Calculated properties

With DFT-PBEsol, we obtain for Al2Mo (space group Fm-3m, no. 225) a lowest optical phonon at the zone centre (negative if imaginary) of 266.6 cm⁻¹.

Calculations on AlBNP (space group P-6m2, no. 187) (+1.5% biaxial strain in the (0001) plane, other dimensions held) with PBE+D3(BJ) yield a mean distance to the nearest neighbour of 1.852 Å, a shortest distance from N to its first shell of neighbours of 1.852 Å and a longest distance from N to its first shell of neighbours of 1.852 Å.

With DFT (LDA), we obtain for CdZnSSe (space group P3m1) a mean electron mass of 0.10 electron masses.

With DFT-PBEsol, we obtain for Hf2Zr2TiN5 (space group R-3m, no. 166) (+0.5% biaxial strain in the (0001) plane) a density of states within about 0.2 eV of the Fermi level of 0.370 states/eV per atom, an energy relative to the unstrained cell of 0.824 meV/atom and a mean in-plane stress, positive in tension of 2.401 GPa.

Calculations on Cd2Sn2S3Te (space group Pmmm) with MS2 yield a density of states within about 0.2 eV of the Fermi level of 0.193 states/eV per atom.

With DFT-PBEsol, we obtain for EuMn2P2 (space group P-3m1) a volume of 16.3 Å³ per atom.

With PET-MAD-S 1.6 (machine-learned potential), we obtain for Ti4HfCN4 (space group R3m, no. 160) (-2% uniaxial strain along [11-20]) a volume of 10.0 Å³ per atom.

With DFT-PBEsol, we obtain for anatase-type ZrO2 (space group I41/amd, no. 141) a static permittivity of 15.5. Measurements on ZrO2 (phase not stated) find a static permittivity of 25 (gate dielectric).

Calculations on KNdTe2 (space group R-3m) with DFT-PBEsol yield a volume of 36.1 Å³ per atom. Experimentally, KNdTe2 (R-3m) has a volume of 36.97 Å³/atom (diffraction).

Calculations on SnSi5C4Ge2 (space group P3m1) (-2.4% uniaxial strain along [1-100]) with DFT-PBE yield a density of states within about 0.4 eV of the Fermi level of 0.189 states/eV per atom and a uniaxial stress, positive in tension of -2.908 GPa.

Calculations on Ru4CSi3 (space group R3, no. 146) with DFT-PBE yield an energy of formation of -0.21 eV per atom.

Calculations on Mo2SSe2Te (space group P21/m, no. 11) (+1.2% biaxial strain in the (001) plane) with vdW-DF-cx yield a theoretical smallest direct gap of 1.202 eV.

With DFT-r2SCAN, we obtain for NaO (space group Pm-3m, no. 221) a density of 2.964 g/cm³, a mean distance to the nearest neighbour of 2.421 Å, a lattice constant a of 2.795 Å and a shortest distance from Na to another atom of 2.421 Å. Measurements on NaO (hexagonal, P-62m) find a density of 2.6 g/cm³.

Calculations on CaTiO3 (space group R-3, no. 148) with DFT-HSE06 yield a theoretical smallest direct gap of 5.427 eV. When CaTiO3 (orthorhombic perovskite, Pnma) is measured, the smallest direct gap is 3.5 eV (Gamma-Gamma, approximate).

Calculations on GeBi2Te4 (space group R-3m, no. 166) with DFT (LDA) yield a volume of 31.0 Å³ per atom. Experiment gives GeBi2Te4 (R-3m) a volume of 29.61 Å³/atom (diffraction).

With DFT-PBEsol, we obtain for Al4O4TeSe (space group Cmmm, no. 65) an energy of formation of -1.84 eV per atom.

With SevenNet-l3i5+D3(BJ) (machine-learned potential), we obtain for Cu2ScAlO4 (space group P-3m1, no. 164) (remark: without LO-TO splitting) a top optical phonon of 769 cm⁻¹.

Calculations on Cu3CoN (space group R3m) (on the lattice of Ni3CoN) with DFT-PBEsol yield a net moment of 0.07 μB per atom.

Calculations on BaSrTi2O6 (space group R3m, no. 160) with GW (G0W0@PBE) yield a theoretical band gap of 3.54 eV. As measured, Ba0.5Sr0.5TiO3 (alloy, Pm-3m) has an optical gap of 3.2 eV (film, spin-coated at 8000 rpm on Si(100), annealed 850 C, reflectance Tauc plot).

With DFT-PBE, we obtain for Mn2CoCuGe2 (space group P-6m2, no. 187) (remark: doubtful: it includes the strain energy of another functional's geometry) an energy of formation of -0.05 eV per atom.

With DFT-r2SCAN, we obtain for Ti4CoNiCu2 (space group P4mm, no. 99) (+3.6% biaxial strain in the (110) plane) a density of states within about 0.2 eV of the Fermi level of 0.761 states/eV per atom, a spin polarisation near the Fermi level of -16.46 % and a largest spin moment on one atom of 1.573 μB.

With DFT-r2SCAN, we obtain for Zn3Ge2 (space group P4/mbm) an energy of formation of 0.31 eV per atom.

Calculations on Mo3Nb2Cr3N8 (space group Pm, no. 6) with MACE-MPA-0 (machine-learned potential) (remark: not the ground state; doubtful: it relaxed to a cell whose proportions differ from the given one's by over 8%) yield a volume of 9.9 Å³ per atom.

Calculations on CdIn (space group Cmmm) with PET-OMAD-S (machine-learned potential) yield a volume of 23.4 Å³ per atom.